First-principles data

formula  symmetry  system  functional  calculated smallest direct gap [eV]  measured
α-MoO3  Pnma  +2% uniaxial strain along [100], other dimensions held  rev-vdW-DF2  2.618  MoO3 (orthorhombic alpha-MoO3, Pnma): smallest direct gap = 3.2 eV (nanostructure, diffuse reflectance spectroscopy)
Pb2 S6 Sb1 Ta1  No. 12  -  PBE0  1.575  -
niobium nitride  No. 109  -  LDA  0.634  -
cristobalite-type BPO4  I-4  -  HSE06  9.685  -